{"formula": "BCNa", "sg": "P-6m2", "xc": "DFT-r2SCAN", "V/N [Å³ per atom]": 9.4}
{"formula": "HfS", "sg": "P6_3/mmc", "xc": "DFT-r2SCAN", "V/N [Å³ per atom]": 17.4}
{"formula": "Cu2ZnIn2S5", "sg": "Cm", "xc": "DFT-HSE06", "V/N [Å³ per atom]": 21.2}
{"formula": "Ge4HfTa2Y2", "sg": "P2_1/c", "xc": "DFT-r2SCAN", "V/N [Å³ per atom]": 19.2}
{"formula": "KSiSrTe3", "sg": "P2_1/c", "xc": "DFT-r2SCAN", "V/N [Å³ per atom]": 38.0}
{"formula": "FeLi2Ni3O8Sc2", "sg": "C2", "xc": "r²SCAN+U", "V/N [Å³ per atom]": 9.5}
{"formula": "La12Pd12Sn11Zr", "sg": "Amm2", "xc": "DFT-r2SCAN", "V/N [Å³ per atom]": 24.2}
{"formula": "Br2CaF2Rb2", "sg": "I4/mmm", "xc": "r²SCAN+rVV10", "V/N [Å³ per atom]": 25.4}
{"formula": "Al15NbO40Ti8", "sg": "Pm", "case": "no spin", "xc": "DFT-HSE06", "V/N [Å³ per atom]": 10.3}
{"formula": "CsAgBr2", "sg": "Cmcm", "experiment": "volume = 33.86 Å³/atom (diffraction)", "xc": "r²SCAN+rVV10", "V/N [Å³ per atom]": 33.0}
{"formula": "AlCo2Nd", "sg": "Pmma", "xc": "DFT-r2SCAN", "V/N [Å³ per atom]": 18.0}
{"formula": "Ni6CdZnB4", "sg": "Cm", "xc": "DFT-r2SCAN", "V/N [Å³ per atom]": 9.7}
{"formula": "double perovskite IrLa2NiO6", "xc": "r²SCAN+U", "V/N [Å³ per atom]": 12.4}
{"formula": "RaTcO3", "sg": "P63/mmc", "xc": "DFT-r2SCAN", "V/N [Å³ per atom]": 14.5}
{"formula": "C12FrN12O11Rb11S", "sg": "P1", "xc": "r²SCANh", "V/N [Å³ per atom]": 19.0}
{"formula": "AsIr4Mn5Na", "sg": "P4/nmm", "xc": "DFT-r2SCAN", "V/N [Å³ per atom]": 15.1}
{"formula": "TiSiO4", "sg": "Cmcm", "xc": "DFT-r2SCAN", "V/N [Å³ per atom]": 10.9}
{"formula": "Br3GaMg", "sg": "Pnma", "xc": "DFT-r2SCAN", "V/N [Å³ per atom]": 28.8}
{"formula": "Ga3Yb", "sg": "P6_3/mmc", "xc": "DFT-r2SCAN", "V/N [Å³ per atom]": 18.9}
{"formula": "KBiTeS", "sg": "P21/m", "xc": "r²SCAN+rVV10", "V/N [Å³ per atom]": 31.2}
{"formula": "CdCsPSe2Th", "sg": "Cmc2_1", "xc": "r²SCAN+rVV10", "V/N [Å³ per atom]": 32.3}
{"formula": "Mo3O12Y2", "sg": "R-3c", "experiment": "Mo3O12Y2 (P-421m): volume = 16.54 Å³/atom (293 K, diffraction)", "xc": "DFT-r2SCAN", "V/N [Å³ per atom]": 21.8}
{"formula": "Ra2Ba2O(O2)3", "sg": "P4/nmm", "xc": "DFT-HSE06", "V/N [Å³ per atom]": 18.8}
{"formula": "C6Sc6U", "sg": "P1", "xc": "DFT-r2SCAN", "V/N [Å³ per atom]": 14.4}
{"formula": "CHf2Mg4", "sg": "P-3m1", "xc": "DFT-r2SCAN", "V/N [Å³ per atom]": 20.1}
{"formula": "Al2CuRh", "sg": "Cmme", "xc": "r²SCAN+rVV10", "V/N [Å³ per atom]": 13.1}
{"formula": "BaGa2Li2N4Sr", "sg": "P2_1/c", "xc": "r²SCAN+rVV10", "V/N [Å³ per atom]": 13.9}
{"formula": "Cd2Os2Ti3", "sg": "I4/mmm", "xc": "DFT-r2SCAN", "V/N [Å³ per atom]": 16.8}
{"formula": "AlHgPd2", "sg": "P4/mmm", "xc": "DFT-r2SCAN", "V/N [Å³ per atom]": 15.9}
{"formula": "MgAs2O6", "sg": "C2/c", "xc": "DFT-HSE06", "V/N [Å³ per atom]": 12.9}
{"formula": "B3In2O9Tl", "sg": "C2/c", "xc": "r²SCAN+rVV10", "V/N [Å³ per atom]": 10.7}
{"formula": "Si22Tc5W7Zn2", "sg": "Cmmm", "xc": "DFT-PBEsol", "V/N [Å³ per atom]": 13.2}